First-principles data

Vanadium substituting for Ti (6-fold site) in BaO6SrTi2 (P4mm, #99) (1/6 substitution) was studied in AM05 (remark: doubtful: the moment doesn't fit the electron count, so bands are partly filled on this k-mesh), where its calculated widest gap near the Fermi level equals 1.045 eV and its calculated gap between filled and empty levels equals 0.000 eV. In experiments on Ba0.5Sr0.5TiO3 (alloy, Pm-3m), the optical gap is 3.2 eV (film, spin-coated at 8000 rpm on Si, annealed at 850 C, Tauc plot from reflectance).
A (11-20)-oriented surface of AlB2-type B2Ti (P6/mmm, #191) (7.5 Å slab) was studied in DFT-LDA (remark: doubtful: it includes the strain energy of another functional's geometry), where its surface energy equals 4.75 J/m².
Within DFT (PBEsol), the (11-20) surface of β-NaS (P63/mmc) (11.3 Å film) (remark: doubtful: it includes the strain energy of another functional's geometry) is found to have a surface energy of 0.41 J/m².
zinc-blende BP (F-43m, #216) was studied in optB88-vdW, where its bulk modulus equals 159 GPa. When BP (F-43m) is measured, the bulk modulus is 172 GPa.
Within HSE06@PBE, an atomically thin sheet of BN (P-6m2, #187) (5-layer) is found to have a calculated band gap of 5.68 eV. As measured, BN (P-6m2) has an optical gap of 5.83 eV (film, 1 layer, UV-vis absorption).
Within DFT (PBEsol), a neutral vacant Si site (Va_{Si}) in β-N4Si3 (Si-rich limit, 42-atom supercell) is found to have a formation energy of 11.99 eV.
Ge7Pb (P3m1, #156) was studied in DFT (PBEsol), where its lattice constant a equals 4.099 Å and its lattice constant c equals 13.66 Å.
The neutral C interstitial (C_{i}) in NNbTa (P3m1, #156) (vs. pure elements, 27 atoms/cell) was studied in PET-OMAD-S (machine-learned potential), where its formation energy equals -0.52 eV.